First-principles data

Task: estimate the MS-B86bl result for BaHg₄Sr₂ (Immm).
Answer: density of electronic states g(E) within roughly 0.2 eV on either side of the Fermi level 0.760 states/eV per atom

Task: estimate the SCAN+rVV10 result for Ta3B4 (Immm) (+2.4% biaxial strain in the (001) plane).
Answer: density of electronic states g(E) within roughly 0.2 eV on either side of the Fermi level 0.269 states/eV per atom, energy relative to the unstrained structure 22.49 meV atom⁻¹ and direction-averaged in-plane stress σ_ip (positive for tension) 14.21 GPa

Task: estimate the DFT (LDA) result for HfRh₃Zr₂ (Immm).
Answer: density of electronic states g(E) within roughly 0.2 eV on either side of the Fermi level 0.471 states/eV per atom

Task: estimate the DFT-PBEsol result for Ge₂W (I4/mmm) (+1.2% (001) biaxial strain).
Answer: density of electronic states g(E) within roughly 0.2 eV on either side of the Fermi level 0.269 states/eV per atom, average Fermi velocity 4.426 10⁵ m/s, energy relative to the unstrained structure 5.439 meV atom⁻¹ and direction-averaged in-plane stress σ_ip (positive for tension) 4.891 GPa

Task: estimate the r²SCAN+D3(BJ)-ATM+SOC result for W2N3 (P63/mmc) (at 1.5 GPa).
Answer: density of electronic states g(E) within roughly 0.2 eV on either side of the Fermi level 0.364 states/eV per atom

Task: estimate the hybrid DFT (HSE06) result for GeMnRu (P6₃/mmc).
Answer: density of electronic states g(E) within roughly 0.2 eV on either side of the Fermi level 0.304 states/eV per atom, spin polarization near the Fermi level 26.68 % and maximum site-projected spin moment 3.930 Bohr magnetons

Experimentally, Ni0.5Pt0.5 (alloy, Fm-3m) has an ordered moment of 0.28 μB (for Ni, magnetic diffuse neutron scattering).
Task: estimate the DFT (r2SCAN) result for NiPt (Pmmn).
Answer: density of electronic states g(E) within roughly 0.2 eV on either side of the Fermi level 1.121 states/eV per atom, average Fermi velocity 3.205 10⁵ m/s, spin polarization near the Fermi level -73.21 %, G_H 74.05 GPa, Young's modulus (Voigt–Reuss–Hill average) 200.8 GPa and maximum site-projected spin moment 0.916 Bohr magnetons

Task: estimate the DFT (LDA) result for zinc-blende NW.
Answer: density of electronic states g(E) within roughly 0.2 eV on either side of the Fermi level 0.916 states/eV per atom and average Fermi velocity 4.693 10⁵ m/s

Task: estimate the DFT (r2SCAN) result for TiPt5P (P4/mmm) (+1% biaxial strain in the (001) plane).
Answer: density of electronic states g(E) within roughly 0.2 eV on either side of the Fermi level 0.601 states/eV per atom, energy relative to the unstrained structure 3.246 meV atom⁻¹ and direction-averaged in-plane stress σ_ip (positive for tension) 3.129 GPa

Q: What does DFT (LDA) give for Cd₂ScZn (Fm-3m)?
A: The density of electronic states g(E) within roughly 0.2 eV on either side of the Fermi level is 0.338 states/eV per atom and the average Fermi velocity is 7.301 10⁵ m/s.

Q: What does DFT (LDA) give for BaGaPd₂ (Pmmn)?
A: The density of electronic states g(E) within roughly 0.2 eV on either side of the Fermi level is 0.370 states/eV per atom.

Q: What does DFT-PBEsol give for Co3Ni5 (I-4m2) (on the lattice of Rh3Ni5)?
A: The density of electronic states g(E) within roughly 0.2 eV on either side of the Fermi level is 1.376 states/eV per atom, the spin polarization near the Fermi level is -77.49 %, the G_H is 78.85 GPa, the Young's modulus (Voigt–Reuss–Hill average) is 196.1 GPa, the second-order elastic constant C11 is 195.8 GPa and the second-order elastic constant C12 is 100.2 GPa.

Task: estimate the DFT (LDA) result for BaIn₂Sr (R3m).
Answer: density of electronic states g(E) within roughly 0.2 eV on either side of the Fermi level 0.367 states/eV per atom and average Fermi velocity 2.690 10⁵ m/s

Q: What does SCAN give for NbO (Pm-3m) (+6.75% shear strain between [001] and [110])?
A: The density of electronic states g(E) within roughly 0.2 eV on either side of the Fermi level is 0.359 states/eV per atom, the energy relative to the unstrained structure is 20.64 meV atom⁻¹ and the shearing stress is 7.903 GPa.

Q: What does HSE03 give for Sr3ScPt4 (P4/mmm) (remark: doubtful)?
A: The density of electronic states g(E) within roughly 0.2 eV on either side of the Fermi level is 0.337 states/eV per atom.

Q: What does OFR2 give for RuAl5 (P4/mmm) (remark: doubtful)?
A: The density of electronic states g(E) within roughly 0.2 eV on either side of the Fermi level is 0.295 states/eV per atom.

Task: estimate the DFT (r2SCAN) result for CoFe₃MnPd (P3m1) (P = 10 GPa).
Answer: density of electronic states g(E) within roughly 0.2 eV on either side of the Fermi level 0.572 states/eV per atom, spin polarization near the Fermi level -59.41 % and maximum site-projected spin moment 3.542 Bohr magnetons

Task: estimate the hybrid DFT (HSE06) result for CuPd₅ (P-6m2).
Answer: density of electronic states g(E) within roughly 0.2 eV on either side of the Fermi level 1.149 states/eV per atom

Q: What does DFT-PBEsol give for LiPt₄Sc₅ (P4/mmm) (-0.8% (001) biaxial strain)?
A: The density of electronic states g(E) within roughly 0.2 eV on either side of the Fermi level is 0.733 states/eV per atom and the direction-averaged in-plane stress σ_ip (positive for tension) is -1.834 GPa.

Task: estimate the PBEsol+D3 result for Au₂SbSn (P4/mmm) (uniaxial strain ε = -1.6% along [110]).
Answer: density of electronic states g(E) within roughly 0.2 eV on either side of the Fermi level 0.442 states/eV per atom and average Fermi velocity 11.51 10⁵ m/s

Q: What does DFT-PBEsol give for Fe₂Mn₃NiPt₂ (Pmm2) (remark: doubtful)?
A: The density of electronic states g(E) within roughly 0.2 eV on either side of the Fermi level is 1.052 states/eV per atom.

Q: What does optB88-vdW give for Pt2Ni3Al5 (C2/m) (-1.5% biaxial strain in the (001) plane)?
A: The density of electronic states g(E) within roughly 0.2 eV on either side of the Fermi level is 0.378 states/eV per atom.

Q: What does hybrid DFT (HSE06) give for Fe2IrRh3Pt3 (Cm) (+1% biaxial strain in the (010) plane) (remark: not the ground state)?
A: The density of electronic states g(E) within roughly 0.2 eV on either side of the Fermi level is 0.569 states/eV per atom, the spin polarization near the Fermi level is -9.42 % and the maximum site-projected spin moment is 3.642 Bohr magnetons.

Task: estimate the DFT (LDA) result for Cd₂S₂SeSn (I4mm).
Answer: density of electronic states g(E) within roughly 0.2 eV on either side of the Fermi level 0.173 states/eV per atom